Calculated properties

- cobalt trifluoride in C2221: r2SCAN+U maximum magnetic moment on an individual atom 3.09 Bohr magnetons, Js 0.00 T, energy of the lowest non-ferromagnetic order relative to the ferromagnetic state -112 meV per magnetic atom; vs observed: CoF3 (R-3c): ordered moment 4.4 μB (for Co, 4.2 K)
- Ni2O2(OH) in Cmc21: r2SCAN+U maximum magnetic moment on an individual atom 1.65 Bohr magnetons, Js 0.00 T, energy of the lowest non-ferromagnetic order relative to the ferromagnetic state -8 meV per magnetic atom
- pyrochlore Lu2V2O7: r2SCAN+U+rVV10 maximum magnetic moment on an individual atom 0.83 Bohr magnetons, Js 0.19 T; vs observed: ordered moment 0.95 μB (powder, for V, 5 K, SQUID saturation moment per V), saturation moment per atom 0.169 μB (pyrochlore, 4.2 K)
- CuTiSnS4 in Imma: r²SCAN maximum magnetic moment on an individual atom 0.39 Bohr magnetons, Js 0.00 T, spin polarization ratio at the Fermi energy (absolute value) 0.0 %, energy of the lowest non-ferromagnetic order relative to the ferromagnetic state -5 meV per magnetic atom
- Pr5Ru2O12 in C2/m: r²SCAN (remark: 4f moments left out) maximum magnetic moment on an individual atom 1.34 Bohr magnetons, Js 0.00 T, energy of the lowest non-ferromagnetic order relative to the ferromagnetic state -23 meV per magnetic atom
- CoNi4Sn in F-43m: r²SCAN maximum magnetic moment on an individual atom 1.85 Bohr magnetons, Js 0.53 T, spin polarization ratio at the Fermi energy (absolute value) 53 %, energy of the lowest non-ferromagnetic order relative to the ferromagnetic state 6.2 meV per magnetic atom
- double perovskite Ca2MnReO6 in P21/c: r2SCAN+U (remark: the magnetic order is undecided) maximum magnetic moment on an individual atom 4.10 Bohr magnetons, Js 0.39 T, spin polarization ratio at the Fermi energy (absolute value) 100 %, energy of the lowest non-ferromagnetic order relative to the ferromagnetic state 2 meV per magnetic atom; vs observed: ordered moment 4.35 μB (monoclinic double perovskite, for Mn, 2 K, neutron powder diffraction)
- MnAuGe in P4/nmm: r²SCAN maximum magnetic moment on an individual atom 4.04 Bohr magnetons, Js 0.90 T, spin polarization ratio at the Fermi energy (absolute value) 31 %, energy of the lowest non-ferromagnetic order relative to the ferromagnetic state 15.5 meV per magnetic atom